Computed values

compound  symmetry  system  method  remark  result  expt.
zircon erbium vanadate  -  -  r2SCAN+D3  -  volume per atom 12.8 Å³/atom  volume = 13.17 Å³/atom (diffraction)
orthorhombic TlHgCl3  Pnma, orthorhombic  r2SCAN+rVV10 optimized structure  G₀W₀@r2SCAN  -  computed band gap Eg 4.34 eV  band gap = 2.74 eV (single crystal, 292 K, optical absorption edge)
chalcopyrite AgAlSe2  I-42d  on the r2SCAN structure  GLLB-SC  -  computed direct band gap 2.57 eV  band gap = 2.55 eV (chalcopyrite)
Heusler Co2MnGe  -  -  BEEF-vdW  -  a-axis length 5.754 Å  a = 5.749 Å
half-Heusler ZrCoSb  F-43m, cubic  -  BEEF-vdW  -  formation energy -0.68 eV per atom  -
MgS  F-43m  -  HSE  -  computed band gap Eg 4.52 eV  -
B19 TiPt  Pmma, orthorhombic  -  PET-OMATPES (a learned potential that was trained on r2SCAN), at its own relaxed structure and not DFT's  -  volume per atom 15.4 Å³/atom  TiPt (Pm-3m): volume = 16.26 Å³/atom (diffraction)
CaZnOS  P63mc  -  RPBE  -  volume per atom 18.4 Å³/atom  -
monoclinic KSb  P2_1/c, monoclinic  -  optB86b-vdW  -  volume per atom 37.5 Å³/atom  volume = 37.39 Å³/atom (diffraction)
orthorhombic CaSnO3 (calcium tin oxide)  Pnma, orthorhombic  -  LAK  -  a-axis length 5.726 Å; lattice parameter b 7.954 Å; lattice constant c 5.553 Å  a = 3.93 Å (E2_1 (perovskite type), on the paper's own axes)
cassiterite (stannic oxide)  -  -  BLYP  without LO-TO splitting  highest Γ-point phonon frequency 681 cm⁻¹  highest zone-centre phonon = 781 cm⁻¹ (Raman)
L21 Co2MnSi  -  -  vdW-DF-cx  -  magnetic moment per atom 1.25 Bohr magnetons per atom  saturation moment per atom = 1.27 μB (ground state)
α-Cs3Sb2Cl9  P321  -  BLYP  -  computed direct band gap 2.82 eV  Cs3Sb2Cl9 (orthorhombic beta phase, Pnma): optical gap = 2.98 eV (UV-vis diffuse reflectance)
xenotime yttrium orthophosphate  -  at the r2SCAN geometry  DD-r2SCANH with spin-orbit coupling  -  computed band gap Eg 9.74 eV  optical gap = 8.55 eV (powder, 7 K, exciton peak in VUV luminescence excitation spectrum)
monoclinic NaB3O5 (sodium triborate)  P2_1/c, monoclinic  -  HSE  -  volume per atom 11.1 Å³/atom  volume = 11.12 Å³/atom (diffraction)
orthorhombic K2Hg3Sn2S8  Aea2, orthorhombic  -  r2SCAN+D4  -  formation energy -0.66 eV per atom  -
chalcopyrite copper indium disulfide  I-42d, tetragonal  -  r²SCAN  -  cohesion energy 3.68 eV per atom  -
monoclinic LuCd4O(BO3)3  Cm, monoclinic  -  r2SCANh  -  volume per atom 11.7 Å³/atom  volume = 11.77 Å³/atom (293 K, diffraction)
rock-salt YS  Fm-3m  -  r2SCAN+rVV10  -  incompressibility 103 GPa  bulk modulus = 96.9 GPa (single crystal, sound velocity at 30 MHz)
monoclinic Sm2Mn3Sb4S12  C2/m, monoclinic  -  HSE06, corrected for spin-orbit coupling  4f levels left out  computed band gap Eg 1.72 eV  optical gap = 1.5 eV
cubic EuB6 (europium hexaboride)  Pm-3m, cubic  -  GGA-PBE  -  magnetic moment per atom 0.98 Bohr magnetons per atom  net moment = 1 μB/atom
monoclinic tungsten(IV) oxide  -  -  HSEsol  -  computed band gap Eg 0.00 eV  -
cubic Fe2VSn  Fm-3m, cubic  -  B3LYP  in its own antiferromagnetic order  magnetic moment per atom 0.00 Bohr magnetons per atom  -
tetragonal Mn3Ta2O8  I4_1/a, tetragonal  -  MS2  -  volume per atom 11.8 Å³/atom  volume = 11.81 Å³/atom (100 K, diffraction)